First-principles data

GaAl<sub>2</sub>N<sub>3</sub> in P3m1
functional: LAK
harmonic mean of the directional hole effective masses: 0.759 m₀

InTe in R3m
functional: HSE06@PBE
calculated electronic band gap: 0.8 eV
experimental value: InTe (I4/mcm): band gap 0.22 eV (polycrystal, optical absorption)

Co<sub>5</sub>Cu in P-3m1, +1.6% equibiaxial strain in (0001), other strain components zero
functional: PBE
electronic DOS in a window of about ±0.2 eV centered on the Fermi energy: 1.086 states/eV per atom
degree of spin polarisation around E<sub>F</sub>: -70.66 %
maximum site-projected spin moment: 1.690 μB
average in-plane stress (σ<sub>xx</sub> + σ<sub>yy</sub>)/2 (tensile > 0): 6.958 GPa

PbTi<sub>2</sub>SnO<sub>6</sub> in P4mm
functional: MACE-MPA-0 (machine-learned potential)
remark: doubtful: it relaxed to a cell whose proportions differ from the given one's by over 8%
Voigt–Reuss–Hill shear modulus: 37.89 GPa
VRH Young's modulus: 95.83 GPa
c<sub>11</sub>: 191.8 GPa
c<sub>12</sub>: 35.51 GPa
c<sub>13</sub>: 34.86 GPa
c<sub>33</sub>: 74.83 GPa

TlBiSe<sub>2</sub> in R-3m
functional: PBEsol
remark: without LO-TO splitting
highest optical phonon frequency at Γ: 144 cm-1

Cr<sub>2</sub>AuO<sub>4</sub> in Fd-3m
functional: PBE+U
cell parameter a: 8.763 Å

SrHfTe<sub>6</sub>, ultrathin sheet
functional: r2SCAN
remark: doubtful
E<sub>vac</sub> − E<sub>F</sub>: 5.2 eV

rutile RuO<sub>2</sub>
functional: PBEsol
cell parameter a: 4.466 Å
c: 3.094 Å
crystal density: 7.160 g/cm^3
average nearest-neighbor distance: 1.933 Å
shortest Ru–X distance (X any atom): 1.933 Å
experimental value: a = 4.51, c = 3.11 Å (tetragonal), density 7.05 g/cm³

YLaAl2O6 in P-3m1
functional: SevenNet-0+D3(BJ) (machine-learned potential)
remark: without LO-TO splitting
highest optical phonon frequency at Γ: 871 cm-1

Sc<sub>3</sub>V<sub>3</sub>Tl<sub>2</sub>C<sub>2</sub> in P-4m2
functional: r2SCAN
remark: doubtful
volume: 16 Å³/atom

Tm<sub>3</sub>Co<sub>2</sub>Al<sub>6</sub> in Pmmn
functional: PBE
volume: 18 Å³/atom

Ge<sub>2</sub>Y<sub>2</sub>Te<sub>5</sub> in P-3m1
functional: rVV10
formation energy per atom: -0.8 eV per atom

α-Li<sub>3</sub>Sb, P = 3 GPa
functional: PBEsol
volumetric strain: -8.216 %

beta-cristobalite-type GeO<sub>2</sub> in I-42d
functional: r2SCAN
calculated electronic band gap: 4.6 eV
experimental value: GeO2 (rutile, P42/mnm): band gap 4.68 eV (10 K, optical absorption)

Eu<sub>2</sub>AgCuP<sub>2</sub> in P-6m2
functional: PBEsol
maximum site-projected spin moment: 6.548 μB

Mg2Cd3ZnTe6 in C222
functional: r2SCAN
longest Te bond length in the first coordination shell: 2.843 Å

Mn<sub>3</sub>Co<sub>2</sub>Pt<sub>5</sub> in P2/m, [001], [010] shear strain component = +2.25%
functional: PBE
net magnetization: 1.7 μB per atom

HfGe<sub>2</sub>Si<sub>3</sub>N<sub>8</sub> in C2, -2% (001) biaxial strain
functional: PBEsol
average electron effective mass: 0.45 m₀

GaScBN3 in P3m1, on the lattice of GaAlBN3
functional: PBEsol0
calculated lowest direct bandgap: 4.921 eV

HfZr<sub>2</sub>SnO<sub>8</sub> in Amm2, +1% equibiaxial strain in (010), other strain components zero
functional: PBE
strain energy: 1.984 meV per atom
average in-plane stress (σ<sub>xx</sub> + σ<sub>yy</sub>)/2 (tensile > 0): 3.128 GPa

Ga<sub>2</sub>NbSbO<sub>8</sub> in Cm, in the unit cell of Al<sub>2</sub>NbSbO<sub>8</sub>
functional: PBE0
calculated electronic band gap: 5.7 eV

ordered In<sub>0.5</sub>Ga<sub>0.5</sub>S in P-6m2, +3% (0001) biaxial strain
functional: PBE0@PBE
calculated electronic band gap: 1.9 eV

IrCo in P63/mmc
functional: PBE
remark: not the ground state
cell parameter a: 2.668 Å
c: 8.390 Å
crystal density: 16.13 g/cm^3
average nearest-neighbor distance: 2.602 Å
minimum first-shell coordination distance d<sub>min</sub> of Ir: 2.602 Å
longest Ir bond length in the first coordination shell: 2.668 Å

PtPdNi<sub>2</sub>Si<sub>4</sub> in Pm, +2.25% [010] uniaxial strain, lateral dimensions fixed
functional: PBEsol
average nearest-neighbor distance: 2.332 Å
minimum first-shell coordination distance d<sub>min</sub> of Si: 2.311 Å
longest Si bond length in the first coordination shell: 2.776 Å